First-principles data

trigonal ordered Cd0.5Hg0.5Se0.25Te0.75 [P3m1] | DFT-r2SCAN | lowest zone-centre optic mode frequency (negative when imaginary) 18.96 cm^-1
cubic FeEu2H6 [Fm-3m], (001)-plane biaxial strain: +1% | DFT-PBEsol | max. atomic spin moment m_s 6.557 μ_B | E_strain 0.714 meV per atom | mean biaxial stress (tension positive) 1.409 GPa
orthorhombic WTa2CB2 [Amm2] | PET-MAD-S 1.6 (machine-learned potential) (remark: doubtful: it relaxed to a cell whose proportions differ from the given one's by over 8%) | bulk modulus B 224 GPa
Zn2Sn2BiP2As [C2] | DFT-HSE06 (remark: doubtful: it includes the strain energy of another functional's geometry) | energy of mixing ΔE_mix (reference states: Zn2Sn2P3As and Zn2Sn2Bi3As, both in space group C2) 41.77 meV per atom
rhombohedral CuPdSr2 [R3m], (11-20)-plane biaxial strain: -3% | DFT-r2SCAN | DOS near E_F (about ±0.2 eV) 0.635 states/eV per atom | average Fermi velocity 4.818 10⁵ m/s | E_strain 9.064 meV per atom | mean biaxial stress (tension positive) -1.510 GPa
monoclinic Cu2GeS2Te [Cm] | DFT-r2SCAN | D_calc 5.193 g/cm3 | ⟨d_NN⟩ 2.323 Å | average distance between Cu and its 4 nearest neighbours 2.378 Å
monoclinic LaCa2Se3 [C2/m] | DFT-r2SCAN | unit-cell parameter a 7.294 Å | unit cell dimension b 4.213 Å | c 10.49 Å | D_calc 4.698 g/cm3 | ⟨d_NN⟩ 2.979 Å | average distance between La and its 6 nearest neighbours 3.060 Å
tetragonal HgW8 [I4/mmm] | BLYP (remark: doubtful: it includes the strain energy of another functional's geometry) | formation energy from the elements 0.31 eV atom⁻¹
monoclinic ordered AgInTe0.5Se1.5 [C2] | rSCAN (remark: doubtful: it includes the strain energy of another functional's geometry) | formation energy from the elements -0.48 eV atom⁻¹
tetragonal PbSn2Si5 [P-42m], under uniaxial strain of -2.25% in the [001] direction, other dimensions fixed | GFN1-xTB (tight binding) | E_strain 3.900 meV per atom | longitudinal stress in uniaxial tension (+) or compression (−) -2.067 GPa
monoclinic ordered CdSiP0.5SbAs0.5 [C2] | MACE-MPA-0 (machine-learned potential) | bulk modulus B 52 GPa
monoclinic SnKH [P21/m] | PBEsol+SOC | volume per atom 26.6 Å³/atom
trigonal PbAgRbF6 [P312], fixed CsAgPbF6 cell | DD-r2SCANH+SOC | calculated E_g 6.55 eV
Sr2YAgS4 [P2/m] | optB88-vdW | average electron effective mass 0.48 m₀
tetragonal AlCuV2 [P4/mmm] | DFT-PBEsol | volume per atom 12.9 Å³/atom
triclinic LiCsTeBr5Cl [P1] | DFT-PBEsol | bulk modulus B 11 GPa
cubic InCu4La [F-43m], (001)-plane biaxial strain: +1% | DFT-r2SCAN | volume per atom 16.8 Å³/atom
hexagonal palladium(IV) oxide [P63mc] | PET-OMat-S+D3(BJ) (machine-learned potential) | bulk modulus B 72 GPa
ceria (CeO2) [Fm-3m], -0.75% uniaxial strain along [001] | DFT-r2SCAN | volume per atom 13.3 Å³/atom [measured: unstrained CeO2 (Fm-3m): volume = 13.19 Å³/atom (295 K, diffraction)]
trigonal MoRe2TaP4 [P3m1] | PET-OMAD-S (machine-learned potential) | formation energy from the elements -0.56 eV atom⁻¹
L12 Ni3Ge [Pm-3m] | LDA (VWN) | DOS near E_F (about ±0.2 eV) 0.586 states/eV per atom | average Fermi velocity 1.434 10⁵ m/s
rhombohedral PtNiBr6 [R-3] | PBEsol+SOC (remark: not the ground state; doubtful: the gap is so narrow that the bands may be crossed or inverted) | calculated E_g 0.09 eV
Na4InI5 [Immm] | B3PW91 | calculated smallest valence-to-conduction band gap at the same k-point 3.462 eV
tetragonal ordered AlP0.4As0.4Sb0.2 [I-4m2] | DFT (LDA) | orientationally averaged effective hole mass (harmonic average) 0.391 m₀